{"formula": "MnLi₄Na₂Cl₈", "sg": "I4/mmm", "xc": "RPBE", "remark": "doubtful: it includes the strain energy of another functional's geometry", "formation energy per atom [eV per atom]": -1.62}
{"formula": "TiHfZn₂Cu₄Se₈", "sg": "C2", "xc": "PET-MAD-S 1.6 (machine-learned potential)", "formation energy per atom [eV per atom]": -0.73}
{"formula": "hexagonal MoSi₂", "case": "vanadium at the molybdenum position, x_V = 16.7%", "xc": "r2SCAN", "unit-cell edge length a [angstrom]": 4.589, "unit-cell parameter c [angstrom]": 6.512, "doped-site bond distance d_avg, averaged over the 10 nearest neighbours [angstrom]": 2.591, "atomic volume change ΔΩ/Ω0 [%]": -0.921}
{"formula": "InGa5Te5Se", "sg": "Cm", "xc": "PBE+D3(BJ)", "CBM effective mass [m0]": 0.16}
{"formula": "hexagonal CdTe", "case": "point defect V_Cd (q = 0), 36-atom simulation cell, Te-rich chemical potentials", "xc": "SevenNet-l3i5 (machine-learned potential)", "E_form [eV]": 0.43}
{"formula": "Si6CGe5", "sg": "Cm", "xc": "r2SCAN", "N(E) within ~0.4 eV of EF [states/eV per atom]": 0.071}
{"formula": "BiNiP(100) surface", "sg": "Pca2₁", "case": "slab thickness = 12.0 Å", "xc": "r2SCAN", "N(E) within ~0.2 eV of EF [states/eV per atom]": 0.356}
{"formula": "Ga₃PAs₂(100) surface", "sg": "Pmn2₁", "case": "slab thickness = 4.0 Å", "xc": "WC", "remark": "doubtful: it includes the strain energy of another functional's geometry", "surface formation energy [J/m2]": 0.59}
{"formula": "MnS₂", "sg": "P1̄", "case": "2D sheet, layer count 1", "xc": "PBE+D3(BJ)", "EA [eV]": 5.08}
{"formula": "WS₃", "sg": "Pm3̄m", "xc": "LDA", "volume per atom [Å3/atom]": 24.3}
{"formula": "ZrSnS4", "sg": "Pc", "case": "neutral Sn-on-Zr antisite, 24-atom cell, from the pure elements", "xc": "PBEsol", "E_form [eV]": 4.22}
{"formula": "Si₃Ge₂Sn(112̄0) surface", "sg": "P3m1", "case": "4.0 Å layer with hydrogen surface passivation", "xc": "r2SCAN", "calculated minimum direct energy gap [eV]": 2.328}
{"formula": "CuBaF₄(010) surface", "sg": "Cmc2₁", "case": "slab thickness = 7.1 Å", "xc": "RPBE", "remark": "doubtful", "net spin moment [μB/atom]": 0.04}
{"formula": "ferroelectric NaNO₂(110) surface", "case": "slab thickness = 11.9 Å", "xc": "PBEsol", "E_vac − E_VBM [eV]": 5.65}
{"formula": "wurtzite-stannite Cu2CdGeS4", "sg": "Pmn21", "case": "Br substituting for S (site 2 of 3), 12.5% Br", "experiment": "undoped Cu2CdGeS4 (orthorhombic wurtzite-like, Pmn21): band gap = 2.05 eV (quoted from earlier experiment)", "xc": "HSEsol", "calculated largest gap near EF [eV]": 0.550, "calculated E_gap (HOMO-LUMO) [eV]": 0.000}
{"formula": "SnGeSb₂Te₅(010) surface", "sg": "Cm", "case": "slab thickness = 9.3 Å", "xc": "PBE", "surface formation energy [J/m2]": 0.18}
{"formula": "GaAs", "case": "(101̄0)-oriented film, approximately 10 Å thick, with P on the outermost As sites", "xc": "PBE", "EA [eV]": 3.88}
{"formula": "MgGeN2", "sg": "P3m1", "case": "(11-20) surface, 9.6 Å film", "xc": "PBE+D3", "E_vac − E_VBM [eV]": 4.80}
{"formula": "Ga₂TeSe", "case": "2D sheet", "xc": "HSE06@PBE", "calculated E_gap [eV]": 2.33}
{"formula": "Os", "sg": "P63/mmc", "xc": "PBE", "N(E) within ~0.4 eV of EF [states/eV per atom]": 0.604}
{"formula": "monoclinic HfO₂", "sg": "P2₁/c", "case": "point defect V_O (q = 0) (3-fold site), 24-atom simulation cell, Hf-rich chemical potentials", "xc": "r2SCAN", "E_form [eV]": 1.16}
{"formula": "MoWNb₂(010) surface", "sg": "Cmmm", "case": "slab thickness = 4.5 Å", "xc": "PBEsol", "surface formation energy [J/m2]": 2.83}
{"formula": "YLa(112̄0) surface", "sg": "P6̄m2", "case": "slab thickness = 8.9 Å", "xc": "PBE", "remark": "doubtful: it includes the strain energy of another functional's geometry", "surface formation energy [J/m2]": 0.82}
{"formula": "Ge", "sg": "Cmcm", "experiment": "Ge (Fd-3m): density = 5.323 g/cm³ (at STP)", "xc": "PBE", "unit-cell edge length a [angstrom]": 4.075, "lattice constant b [angstrom]": 7.027, "unit-cell parameter c [angstrom]": 6.694, "theoretical density [g/cm^3]": 5.033, "average nearest-neighbour interatomic distance [angstrom]": 2.493, "average distance from Ge to its 4 nearest neighbors [angstrom]": 2.497}
{"formula": "Ti₂ZrHfSi₈", "sg": "C222", "case": "point defect V_Si (q = 0) (next to 2 Hf, 9 Si and 3 Ti), 36-site supercell", "xc": "AM05", "N(E) within ~0.4 eV of EF [states/eV per atom]": 0.418}
{"formula": "1T-Sc₂CCl₂", "xc": "rVV10", "volume per atom [Å3/atom]": 18.3}
{"formula": "fluorite-type CoSi₂", "sg": "Fm3̄m", "experiment": "a = 5.37 Å (CaF2 type)", "xc": "PBEsol", "unit-cell edge length a [angstrom]": 5.306}
{"formula": "SnSi3", "sg": "Fmm2", "xc": "vdW-DF2", "calculated E_gap [eV]": 0.23}
{"formula": "ilmenite-type TaLiO₃", "case": "point defect V_Li (q = 0), 40-atom supercell, elemental reference states", "xc": "PBE", "E_form [eV]": 5.38}
{"formula": "PdTe", "case": "(11-20) film, about 10 Å thick, with Ca for the outermost Pd", "xc": "PBE", "average nearest-neighbour interatomic distance [angstrom]": 2.822, "separation of the outermost nuclei along the surface normal [angstrom]": 9.256, "first-neighbor distance from a substitutional site to the film's host atoms [angstrom]": 2.983}
{"formula": "In₂Al₂P₂AsSb", "sg": "Pm", "xc": "PET-OMat-S+D3(BJ) (machine-learned potential)", "VRH shear modulus G [GPa]": 30.29, "Hill-averaged Young's modulus [GPa]": 78.19, "largest normal-mode wavenumber at the simulation cell's Brillouin-zone center [cm-1]": 407.9, "energy of mixing ΔE_mix (reference states: In₄P₂AsSb and Al₄P₂AsSb, both in space group Pm) [meV atom⁻¹]": 12.84, "ν_VRH": 0.291, "hardness (Vickers, empirical estimate) [GPa]": 4.574}
{"formula": "VAs", "sg": "P6₃/mmc", "xc": "LAK", "N(E) within ~0.4 eV of EF [states/eV per atom]": 0.658}